Simulation summary

formula  space group  system  method  remark  result  measured
InAlSb2  R3m  -  MACE-MPA-0 (machine-learned potential)  -  atomic volume 32.9 Å3/atom  -
HfTa2Nb3N6  Pm, monoclinic  neutral V_Nb defect (site 1 of 3), 24-atom supercell  r²SCAN  -  electronic density of states near the Fermi level (within about 0.4 eV) 0.251 states/eV per atom  -
TiCo2Al  P4/mmm  (110) surface, 4.1 Å film  PBEsol  -  electronic density of states near the Fermi level (within about 0.2 eV) 0.892 states/eV per atom  -
Ga2AlN3  Cm  -  PBE  -  unit-cell parameter a 11.73 Å; b 3.187 Å; c-axis length 7.568 Å  -
CoFe (110)  Pm-3m, cubic  9.9 Å thick layer  PBEsol  -  magnetic moment 2.22 μB/atom  -
AgAlCl4  C2/m, monoclinic  -  PBE+D3(BJ)  -  unit-cell parameter a 11.68 Å; b 3.506 Å; c-axis length 6.807 Å; D_calc 3.396 g/cm3; mean nearest-neighbour distance 2.392 Å; conventional-cell β 103.9 °  -
GeSi3  R-3  neutral Si vacancy, 32-atom cell  GFN1-xTB (tight binding)  -  electronic density of states near the Fermi level (within about 0.4 eV) 0.300 states/eV per atom  -
monoclinic Ga2O3 (100)  -  6.0 Å thick layer  PBE+D3  -  electron affinity (EA) 4.78 eV  electron affinity = 4 eV (single crystal, (100) face, photoemission spectroscopy)
CsKNaAlH6  F-43m  -  PBEsol+D3(BJ)  -  harmonic mean of the directional hole effective masses 0.946 mₑ; isotropic shear modulus μ (Hill approximation) 24.35 GPa; E_VRH 58.00 GPa; maximum phonon frequency at Γ (simulation cell) 1519 cm⁻¹; formation energy referenced to the Fm-3m phases of Cs2NaAlH6 and K2NaAlH6 9.922 meV per atom; isotropic Poisson ratio (VRH) 0.191  -
Mn3Sn (0001)  P63/mmc, hexagonal  4.2 Å thick layer  PBEsol  -  specific surface energy 1.85 J/m^2  -
HfZrN2  Pmmn, orthorhombic  -  PET-OMAD-S (machine-learned potential)  -  softest optical mode frequency at q = 0 (negative if unstable) 133.2 cm⁻¹  -
4H hexagonal Ag  -  -  PBEsol  -  atomic volume 16.6 Å3/atom  volume = 18.04 Å³/atom (diffraction)
zincblende InP  F-43m, cubic  neutral P_i defect, 32-atom supercell  PBEsol  -  greatest distance moved by any host atom 0.890 Å  -
Ga3AsN2  Cmc21  neutral F interstitial, 36-atom cell, from the pure elements  r²SCAN  -  E_f -0.98 eV  -
SrTaNO2  Pmc21  (010) surface, 23.0 Å film  PBE  -  electron affinity (EA) 4.15 eV  -
GeBiSbTe4  R3m, rhombohedral  -  PET-OMAD-S (machine-learned potential)  doubtful: it includes the strain energy of another functional's geometry  E_f -0.14 eV/atom  -
SiSn  F-43m, cubic  -  PET-OMAD-S (machine-learned potential)  -  atomic volume 26.9 Å3/atom  -
Cu2ZnSnSe4  I-42m  neutral O interstitial, 32-atom cell, from the pure elements  LDA  doubtful: it includes the strain energy of another functional's geometry  E_f -0.53 eV  -
rutile GeO2 (101)  P42/mnm, tetragonal  9.7 Å thick layer  r²SCAN  -  specific surface energy 1.83 J/m^2  -
WZ AlAs (10-10)  -  10.4 Å thick layer  PBEsol  -  theoretical E_gap 1.48 eV  bulk AlAs (F-43m): band gap = 2.2 eV (0 K)
GeSn2N4  P21/m, monoclinic  -  SCAN  doubtful  harmonic mean of the directional hole effective masses 4.509 mₑ  -
Ir4Cd  R-3m, rhombohedral  -  r²SCAN  -  unit-cell parameter a 2.764 Å; c-axis length 34.22 Å; D_calc 19.38 g/cm3; mean nearest-neighbour distance 2.711 Å; separation of the closest pair of atoms 2.697 Å  -
HfO2  P42/nmc, tetragonal  Ta_Hf defect, doped at 1 in 8, biaxially strained by +0.5% in the (001) plane  PBEsol  -  total spin magnetic moment of the cell 1 μ_B; max. atomic spin moment ms 0.658 μ_B  -
Janus SnSSe  -  free-standing 2D crystal, 4L  PBE+D3(BJ)  -  me* 0.36 mₑ  -
NbSi3C4  P3m1, trigonal  Y_Nb defect, substituted fraction x = 1/4  PBEsol  -  unit-cell parameter a 3.163 Å; c-axis length 10.64 Å; average nearest-neighbor distance at the 4-coordinate dopant site 2.236 Å; change in average atomic volume 2.025 %  -
CrAs  Pnma  (100) surface, 11.2 Å film  r²SCAN  doubtful: the cells may differ in a second way, such as a distortion that only some of them made, so their differences needn't come from the stated change  work function φ 5.05 eV  -
In2GaAlO6  Cm, monoclinic  neutral V_O defect (site 1 of 6), 30-atom supercell  HSE06@PBE  -  theoretical widest DOS gap near the Fermi level EF 2.420 eV; theoretical HOMO-LUMO energy gap ΔEHL 2.420 eV  -
Hg2SSe  P3m1, trigonal  -  SevenNet-l3i5 (machine-learned potential)  -  E_f -0.17 eV/atom  -
HfZr2TiO8  P-1, triclinic  -  PBEsol  -  theoretical E_gap 2.52 eV  -
Nb6PbSi  Pm-3, cubic  -  PBE  -  theoretical E_gap 0.00 eV  -
In5GaAs2N4  Cm, monoclinic  -  LDA  -  atomic volume 18.0 Å3/atom  -
Mg4ZnO5  C2/m  (100) surface, 12.9 Å film  r²SCAN+rVV10  -  electron affinity (EA) 3.88 eV  -